First-principles data

Crystal; Space group; Case; Theory; Volume [Å³ per atom]; measured
Au3Ag2; I4/mmm, No. 139; -; r2SCAN meta-GGA; 17.4; -
ordered Ga0.5Al0.5N; Pmmn, No. 59; -1% biaxial strain in the (100) plane; vdW-DF-C09; 8.9; -
SrLaPt2Sb2; P-3m1, No. 164; -; SevenNet-l3i5 (machine-learned potential); 26.6; -
SrCuAgSiSSe3; P1, No. 1; -; DFT (PBEsol); 22.4; -
Sr2NBr; R-3m; -; DFT-LDA; 22.8; volume 24.37 Å³/atom (diffraction)
LiNbO3-type zinc metatitanate; R3c, No. 161; -; r²SCANh; 10.2; -
Rb2PdSe2; Immm, No. 71; -; DFT-LDA; 27.3; -
PtPd; P-6m2, No. 187; -; HSE06 hybrid DFT; 15.0; -
Ca2AuAl7; P4mm, No. 99; -; SG4; 20.1; -
LiSc2TaO6; R3, No. 146; -; r²SCAN+D3(BJ); 11.4; -
ordered Mg0.75Zn0.25Te; Cm, No. 8; -; HSE06 hybrid DFT; 32.6; -
VF2Cl2; P2/c, No. 13; at 3 GPa; rVV10; 16.7; -
Cs2BaCd2O4; C2/m, No. 12; -; MACE-MPA-0+D3(BJ) (machine-learned potential); 23.1; -
Sn3Ge3S2Se2Te2; Cm, No. 8; -; DFT (PBEsol); 25.0; -
ordered Cs0.5K0.5AgO2; C2, No. 5; -1% biaxial strain in the (001) plane; SevenNet-l3i5 (machine-learned potential); 23.3; -
Ge5C; I-4m2, No. 119; -; GFN1-xTB (tight binding); 20.2; -
LuPd; P21/m; -; HSE06 hybrid DFT; 21.3; LuPd (Pm-3m): volume 19.91 Å³/atom (diffraction)
CdHg3Tl4Cl4; I-42m; -; HSE12; 31.5; -
CdZn2STeSe; C2, No. 5; -; r2SCAN meta-GGA; 25.4; -
Cs2KYNb2O8; P3m1, No. 156; -; r²SCAN+D3(BJ); 19.2; -
magnesium germanium nitride; R-3m, No. 166; -2% biaxial strain in the (10-10) plane; DFT (PBEsol); 9.2; -
1T-niobium(IV) sulfide; -; -; rVV10; 19.9; -
ordered GeS0.2Se0.4Te0.4; R3m, No. 160; -; HSE06 hybrid DFT; 24.4; -
LaAg2Al2; I4/mmm; +1.5% biaxial strain in the (110) plane; r²SCAN+SOC; 21.8; -
AuSH; P-1; -; rev-vdW-DF2; 19.7; -
Zr2O; P-3m1, No. 164; -; HSE06 hybrid DFT; 15.9; -
barium fluorozirconate; Cmme, No. 67; +1.5% biaxial strain in the (001) plane; PET-OMat-S (machine-learned potential); 15.8; unstrained BaZrF6 (Cmme): volume 15.02 Å³/atom (293 K, diffraction)
manganese aluminium boride MAB phase; -; +2% biaxial strain in the (001) plane; r2SCAN meta-GGA; 9.2; unstrained Mn2AlB2 (Cmmm): volume 9.35 Å³/atom (diffraction)
calcium metavanadate; C2/m, No. 12; +1% uniaxial strain along [001]; r2SCAN meta-GGA; 14.2; -
TiW2Ru; Immm, No. 71; -; SOGGA; 14.9; -
ScB3N4; P-4m2, No. 115; -; optB86b-vdW; 7.6; -
AuZn5; P-62m; -; r2SCAN meta-GGA; 14.5; -